{"compound": "YScIn2N4", "space_group": "Cm", "system": "Pb substituting for In (site 1 of 2), 12.5% Pb", "method": "PBE", "computed largest Eg near the Fermi energy [eV]": 0.734, "computed E_gap (HOMO-LUMO) [eV]": 0.000}
{"compound": "6H-SiC", "space_group": "P63mc", "system": "Bi substituting for Si (site 1 of 3), 1 in 24", "method": "mBJ", "computed largest Eg near the Fermi energy [eV]": 2.340, "computed E_gap (HOMO-LUMO) [eV]": 0.000, "measured": "undoped SiC (6H, P63mc): band gap = 3.0 eV (indirect)"}
{"compound": "AsGeSe", "system": "free-standing 2D crystal", "method": "PBE", "computed largest Eg near the Fermi energy [eV]": 1.943, "computed E_gap (HOMO-LUMO) [eV]": 1.943}
{"compound": "zinc-blende ZnTe", "method": "HSE06@PBE", "computed largest Eg near the Fermi energy [eV]": 1.894, "computed E_gap (HOMO-LUMO) [eV]": 1.894, "measured": "band gap = 2.26 eV (298 K)"}
{"compound": "WS2", "system": "sheet", "method": "HSE03", "computed largest Eg near the Fermi energy [eV]": 2.179, "computed E_gap (HOMO-LUMO) [eV]": 2.179}
{"compound": "rhombohedral magnesium scandium gallium oxide (MgScGaO4)", "space_group": "R3m", "system": "Ti at the Ga position (Ti_Ga), 1 out of 4", "method": "HSE06", "computed largest Eg near the Fermi energy [eV]": 4.341, "computed E_gap (HOMO-LUMO) [eV]": 0.693, "total spin magnetic moment of the cell [Bohr magnetons]": 1, "largest single-site spin moment (m_max) [Bohr magnetons]": 0.878}
{"compound": "SnGeO2", "space_group": "P4/nmm", "method": "HSE06@PBE", "computed largest Eg near the Fermi energy [eV]": 1.540, "computed E_gap (HOMO-LUMO) [eV]": 1.540}
{"compound": "trigonal gallium aluminum nitride (GaAlN2)", "space_group": "P3m1", "system": "neutral N antisite on the Al site (N_Al), 36-atom simulation cell", "method": "HSE06@PBE", "computed largest Eg near the Fermi energy [eV]": 2.114}
{"compound": "triclinic GeN4Si2", "space_group": "P1", "system": "Ga at the Ge position (Ga_Ge) (site 2 of 4), 1 out of 4", "method": "r2SCAN", "remark": "doubtful: the moment doesn't fit the electron count, so bands are partly filled on this k-mesh", "computed largest Eg near the Fermi energy [eV]": 4.204, "computed E_gap (HOMO-LUMO) [eV]": 0.000}
{"compound": "hexagonal magnesium zinc selenide (MgZnSe2)", "space_group": "P63mc", "system": "Cu at the Zn position (Cu_Zn), 25% Cu doping", "method": "rSCAN", "remark": "doubtful: the moment doesn't fit the electron count, so bands are partly filled on this k-mesh", "computed largest Eg near the Fermi energy [eV]": 1.088, "computed E_gap (HOMO-LUMO) [eV]": 0.000}
{"compound": "trigonal BeCdSeTe", "space_group": "P3m1", "method": "HSE06", "computed largest Eg near the Fermi energy [eV]": 2.153, "computed E_gap (HOMO-LUMO) [eV]": 2.153}
{"compound": "hexagonal Ge3N8Si3", "space_group": "P-6", "system": "O at the N position (O_N) (next to 3 Si), 1 out of 16", "method": "RPBE+D3", "computed largest Eg near the Fermi energy [eV]": 2.426, "computed E_gap (HOMO-LUMO) [eV]": 0.000}
{"compound": "corundum-type gallium sesquioxide", "system": "neutral Ga monovacancy (V_Ga), 40-atom simulation cell", "method": "rSCAN", "computed largest Eg near the Fermi energy [eV]": 2.996, "computed E_gap (HOMO-LUMO) [eV]": 0.017, "measured": "undoped Ga2O3 (α, corundum, R-3c): band gap = 5.1 eV"}
{"compound": "In2SSe", "system": "Cl at the Se position (Cl_Se) in a sheet, 1 out of 9", "method": "PBEsol", "computed largest Eg near the Fermi energy [eV]": 1.353, "computed E_gap (HOMO-LUMO) [eV]": 0.000}
{"compound": "BN", "system": "C substituting for N in a sheet, 6.25% C", "method": "HSE06@PBE", "computed largest Eg near the Fermi energy [eV]": 3.575, "computed E_gap (HOMO-LUMO) [eV]": 2.016, "total spin magnetic moment of the cell [Bohr magnetons]": 1, "largest single-site spin moment (m_max) [Bohr magnetons]": 0.188}
{"compound": "trigonal Cd2S5SeZn4", "space_group": "P3m1", "system": "Cu at the Cd position (Cu_Cd) (next to 1 S and 3 Se), 1 out of 6", "method": "WC", "computed largest Eg near the Fermi energy [eV]": 0.717, "computed E_gap (HOMO-LUMO) [eV]": 0.000}
{"compound": "tetragonal barium strontium titanium oxide (Ba2SrTi3O9)", "space_group": "P4mm", "system": "neutral Ti monovacancy (V_Ti) (site 2 of 3), 30-atom simulation cell", "method": "LDA", "computed largest Eg near the Fermi energy [eV]": 1.911, "computed E_gap (HOMO-LUMO) [eV]": 0.000}
{"compound": "orthorhombic plumbous chloride", "method": "HSE06@PBE", "computed largest Eg near the Fermi energy [eV]": 4.768, "computed E_gap (HOMO-LUMO) [eV]": 4.768, "measured": "band gap = 4.88 eV (orthorhombic, 298 K)"}
{"compound": "rhombohedral CdPbSeTe", "space_group": "R3m", "system": "neutral Cd monovacancy (V_Cd), 28-atom simulation cell", "method": "r2SCAN", "computed largest Eg near the Fermi energy [eV]": 0.666, "computed E_gap (HOMO-LUMO) [eV]": 0.000}
{"compound": "wurtzite aluminium nitride", "space_group": "P63mc", "system": "Sn at the Al position (Sn_Al), 1 out of 24", "method": "vdW-DF-cx", "computed largest Eg near the Fermi energy [eV]": 3.199, "computed E_gap (HOMO-LUMO) [eV]": 0.000, "measured": "undoped AlN (wurtzite, P63mc): band gap = 6.28 eV (300 K)"}
{"compound": "Ruddlesden–Popper Ba3O7Zr2", "system": "F at the O position (F_O) (site 3 of 3), 1 out of 14", "method": "r2SCAN", "computed largest Eg near the Fermi energy [eV]": 3.896, "computed E_gap (HOMO-LUMO) [eV]": 0.000}
{"compound": "rhombohedral magnesium zinc oxide (MgZnO2)", "space_group": "R-3m", "system": "Sb at the Mg position (Sb_Mg), in-plane biaxial strain of -1.6%, (0001) orientation (pseudocubic {111}), 1-in-7 substitution", "method": "PBEsol", "computed largest Eg near the Fermi energy [eV]": 2.057, "computed E_gap (HOMO-LUMO) [eV]": 0.000, "measured": "Mg0.5Zn0.5O (alloy): band gap = 4.5 eV (film, metastable solid solution)"}
{"compound": "polar orthorhombic zirconium(IV) oxide", "method": "r2SCAN", "computed largest Eg near the Fermi energy [eV]": 4.422, "computed E_gap (HOMO-LUMO) [eV]": 4.422, "measured": "ZrO2 (phase not stated): band gap = 5.8 eV"}
{"compound": "rhombohedral scandium indium nitride (ScInN2)", "space_group": "R-3m", "system": "+1.6% in-plane biaxial strain, (0001)-oriented (pseudocubic {111})", "method": "PBE", "computed largest Eg near the Fermi energy [eV]": 1.976, "computed E_gap (HOMO-LUMO) [eV]": 1.976}
{"compound": "orthorhombic O8Si3Sn", "space_group": "Cmmm", "system": "neutral O monovacancy (V_O) (next to 3 Si), 24-atom simulation cell", "method": "HSE06@PBE", "computed largest Eg near the Fermi energy [eV]": 3.028, "computed E_gap (HOMO-LUMO) [eV]": 3.028}
{"compound": "rhombohedral magnesium zinc oxide (Mg3Zn2O5)", "space_group": "R-3m", "method": "PBE", "computed largest Eg near the Fermi energy [eV]": 2.901, "computed E_gap (HOMO-LUMO) [eV]": 2.901}
{"compound": "hexagonal caesium nickel chloride", "space_group": "P63/mmc", "system": "Cu at the Ni position (Cu_Ni), 25% Cu doping", "method": "HSE06", "remark": "doubtful", "computed largest Eg near the Fermi energy [eV]": 2.502, "measured": "undoped CsNiCl3 (P63/mmc): optical gap = 3.51 eV (powder, diffuse reflectance)"}
{"compound": "hexagonal MoSSe", "space_group": "P-6m2", "system": "neutral Se antisite on the S site (Se_S), 24-atom simulation cell", "method": "HSE06@PBE", "computed largest Eg near the Fermi energy [eV]": 1.177, "computed E_gap (HOMO-LUMO) [eV]": 1.177, "measured": "MoSSe (Janus 1H monolayer, P3m1): optical gap = 1.75 eV (monolayer, 77 K, photoluminescence)"}
{"compound": "tetragonal indium aluminum antimonide (InAlSb2)", "space_group": "P-4m2", "system": "biaxially strained by +1% in the (001) plane", "method": "PBEsol0", "computed largest Eg near the Fermi energy [eV]": 2.061, "computed E_gap (HOMO-LUMO) [eV]": 2.061}
{"compound": "chalcopyrite ZnSnP2", "space_group": "I-42d", "system": "Au substituting for Zn, 1 in 8", "method": "LDA", "computed largest Eg near the Fermi energy [eV]": 0.492, "computed E_gap (HOMO-LUMO) [eV]": 0.000, "measured": "undoped ZnSnP2 (I-42d): band gap = 1.45 eV (298 K)"}
{"compound": "rhombohedral LaAlO3", "space_group": "R-3c", "method": "optB86b-vdW", "computed largest Eg near the Fermi energy [eV]": 4.062, "computed E_gap (HOMO-LUMO) [eV]": 4.062, "measured": "band gap = 5.6 eV (single crystal, optical measurement)"}
{"compound": "chromium silicon tritelluride", "system": "Ag at the Cr position (Ag_Cr) in a sheet, 1 out of 6", "method": "HSEsol", "computed largest Eg near the Fermi energy [eV]": 0.549, "total spin magnetic moment of the cell [Bohr magnetons]": 13, "largest single-site spin moment (m_max) [Bohr magnetons]": 3.454}